{"formula": "As2 Co1 Fe1 Fr1", "sg": "No. 129", "xc": "r2SCAN meta-GGA", "maximum atomic magnetic moment μ_max [μB]": 2.82, "μ0M [T]": 0.00, "abs((N_↑ − N_↓)/(N_↑ + N_↓)) at EF [%]": 0.0, "lowest energy among non-FM spin configurations, referenced to FM [meV per magnetic atom]": -296}
{"formula": "Br6 Re1 V1", "sg": "No. 148", "xc": "r²SCAN+U", "maximum atomic magnetic moment μ_max [μB]": 2.55, "μ0M [T]": 0.00, "lowest energy among non-FM spin configurations, referenced to FM [meV per magnetic atom]": -23.6}
{"formula": "Cr2 Eu1 Os4 Si2", "sg": "No. 139", "xc": "r2SCAN meta-GGA", "maximum atomic magnetic moment μ_max [μB]": 6.59, "μ0M [T]": 0.37, "abs((N_↑ − N_↓)/(N_↑ + N_↓)) at EF [%]": 13}
{"formula": "Cl3 Fe1", "sg": "No. 193", "xc": "r²SCAN+U+rVV10", "maximum atomic magnetic moment μ_max [μB]": 4.04, "μ0M [T]": 0.00, "lowest energy among non-FM spin configurations, referenced to FM [meV per magnetic atom]": -8, "lab value": "Cl3 Fe1 (R-3): ordered moment = 4.3 μB (for Fe, at 4.2 K, by neutron diffraction)"}
{"formula": "spinel Fe2GeO4", "xc": "r²SCAN+U", "maximum atomic magnetic moment μ_max [μB]": 3.48, "μ0M [T]": 0.00, "lowest energy among non-FM spin configurations, referenced to FM [meV per magnetic atom]": -2, "lab value": "ordered moment = 3 μB (for Fe, give or take 0.1, in a non-coplanar order with six propagation vectors, by neutron diffraction, on a single crystal)"}
{"formula": "Cr1 Ga1 Se3", "sg": "No. 164", "xc": "r²SCAN+rVV10", "remark": "the magnetic order is undecided", "maximum atomic magnetic moment μ_max [μB]": 2.95, "μ0M [T]": 0.31, "lowest energy among non-FM spin configurations, referenced to FM [meV per magnetic atom]": 0.0}
{"formula": "Mn1 O7 V6", "sg": "No. 164", "xc": "r²SCAN+U", "maximum atomic magnetic moment μ_max [μB]": 3.47, "μ0M [T]": 0.00, "abs((N_↑ − N_↓)/(N_↑ + N_↓)) at EF [%]": 0.0, "lowest energy among non-FM spin configurations, referenced to FM [meV per magnetic atom]": -201}
{"formula": "Fe3OsSb8", "sg": "P2/m", "xc": "r2SCAN meta-GGA", "remark": "the magnetic order is undecided", "maximum atomic magnetic moment μ_max [μB]": 1.72, "μ0M [T]": 0.00, "abs((N_↑ − N_↓)/(N_↑ + N_↓)) at EF [%]": 0.0, "lowest energy among non-FM spin configurations, referenced to FM [meV per magnetic atom]": -6}
{"formula": "Cr1 Mn3 U2", "sg": "No. 40", "xc": "DFT (PBE)", "maximum atomic magnetic moment μ_max [μB]": 0.59, "μ0M [T]": 0.05, "abs((N_↑ − N_↓)/(N_↑ + N_↓)) at EF [%]": 11, "lowest energy among non-FM spin configurations, referenced to FM [meV per magnetic atom]": 6}
{"formula": "Co3O4", "sg": "P2/m", "xc": "r²SCAN+rVV10", "maximum atomic magnetic moment μ_max [μB]": 2.47, "μ0M [T]": 0.00, "lowest energy among non-FM spin configurations, referenced to FM [meV per magnetic atom]": -22, "lab value": "Co3O4 (spinel, Fd-3m): ordered moment = 3.26 μB (for Co, 4.2 K, Co2+ on tetrahedral A sites)"}
{"formula": "Fe13 In1 Pr6", "sg": "No. 140", "xc": "r2SCAN meta-GGA", "remark": "4f moments left out; the magnetic order is undecided", "maximum atomic magnetic moment μ_max [μB]": 2.90, "μ0M [T]": 0.00, "abs((N_↑ − N_↓)/(N_↑ + N_↓)) at EF [%]": 0.0, "lowest energy among non-FM spin configurations, referenced to FM [meV per magnetic atom]": -1}
{"formula": "F1 Fe1 O1", "sg": "No. 157", "xc": "r²SCAN+U", "maximum atomic magnetic moment μ_max [μB]": 3.89, "μ0M [T]": 0.60, "lowest energy among non-FM spin configurations, referenced to FM [meV per magnetic atom]": -232.5, "lab value": "F1 Fe1 O1 (tetragonal, P42/mnm): ordered moment = 4.8 μB (for Fe, neutron diffraction)"}
{"formula": "Mn4 P2 S1", "sg": "No. 166", "xc": "r²SCAN+rVV10", "maximum atomic magnetic moment μ_max [μB]": 4.22, "μ0M [T]": 0.00, "lowest energy among non-FM spin configurations, referenced to FM [meV per magnetic atom]": -226.5}
{"formula": "Mn4NiSb5", "sg": "P-6m2", "xc": "r2SCAN meta-GGA", "maximum atomic magnetic moment μ_max [μB]": 3.88, "μ0M [T]": 0.85, "abs((N_↑ − N_↓)/(N_↑ + N_↓)) at EF [%]": 0.0, "lowest energy among non-FM spin configurations, referenced to FM [meV per magnetic atom]": 5}
{"formula": "ThCo2", "sg": "P6/mmm", "xc": "r2SCAN meta-GGA", "maximum atomic magnetic moment μ_max [μB]": 1.66, "μ0M [T]": 0.00, "abs((N_↑ − N_↓)/(N_↑ + N_↓)) at EF [%]": 0.0, "lowest energy among non-FM spin configurations, referenced to FM [meV per magnetic atom]": -31}
{"formula": "Li2 Mn1 Sn1", "sg": "No. 129", "xc": "r2SCAN meta-GGA", "maximum atomic magnetic moment μ_max [μB]": 4.10, "μ0M [T]": 0.00, "lowest energy among non-FM spin configurations, referenced to FM [meV per magnetic atom]": -199.5}
{"formula": "Fe2 Se4 Sr1", "sg": "No. 87", "xc": "r2SCAN meta-GGA", "maximum atomic magnetic moment μ_max [μB]": 3.31, "μ0M [T]": 0.00}
{"formula": "H7 Mn1 Nb1", "sg": "No. 15", "xc": "r2SCAN meta-GGA", "maximum atomic magnetic moment μ_max [μB]": 3.61, "μ0M [T]": 0.00, "lowest energy among non-FM spin configurations, referenced to FM [meV per magnetic atom]": -155}
{"formula": "Mn1 N3 Ti3", "sg": "No. 123", "xc": "r2SCAN meta-GGA", "maximum atomic magnetic moment μ_max [μB]": 2.55, "μ0M [T]": 0.00, "abs((N_↑ − N_↓)/(N_↑ + N_↓)) at EF [%]": 0.0, "lowest energy among non-FM spin configurations, referenced to FM [meV per magnetic atom]": -18}
{"formula": "Ca1 Ga2 Ru2", "sg": "No. 139", "xc": "r2SCAN meta-GGA", "maximum atomic magnetic moment μ_max [μB]": 0.96, "μ0M [T]": 0.00, "abs((N_↑ − N_↓)/(N_↑ + N_↓)) at EF [%]": 0.0, "lowest energy among non-FM spin configurations, referenced to FM [meV per magnetic atom]": -2}
{"formula": "K2ReF6", "sg": "Fm-3m", "xc": "r2SCAN meta-GGA", "maximum atomic magnetic moment μ_max [μB]": 1.45, "μ0M [T]": 0.00, "lowest energy among non-FM spin configurations, referenced to FM [meV per magnetic atom]": -1}
{"formula": "NiAs-type CrTe", "sg": "No. 194", "xc": "DFT (PBE)", "maximum atomic magnetic moment μ_max [μB]": 3.64, "μ0M [T]": 0.97, "abs((N_↑ − N_↓)/(N_↑ + N_↓)) at EF [%]": 37, "lowest energy among non-FM spin configurations, referenced to FM [meV per magnetic atom]": 9, "lab value": "ordered moment = 2.45 μB (NiAs type, for Cr), saturation magnetisation = 0.31 T (hexagonal pyrrhotite structure, 298 K)"}
{"formula": "F6 Rh1 Sr1", "sg": "No. 166", "xc": "r2SCAN meta-GGA", "remark": "the magnetic order is undecided", "maximum atomic magnetic moment μ_max [μB]": 0.58, "μ0M [T]": 0.11, "lowest energy among non-FM spin configurations, referenced to FM [meV per magnetic atom]": 0.0}
{"formula": "Heusler YbNi2Sn", "xc": "r2SCAN meta-GGA", "maximum atomic magnetic moment μ_max [μB]": 0.47, "μ0M [T]": 0.00, "abs((N_↑ − N_↓)/(N_↑ + N_↓)) at EF [%]": 0.0, "lowest energy among non-FM spin configurations, referenced to FM [meV per magnetic atom]": -35}